How well do first-principles methods describe Li6Yb(BO3)3 (P21/c)?

Volume. Calculations give 9.69 Å³/atom with r²SCAN. In the lab it is 9.71 Å³/atom (diffraction).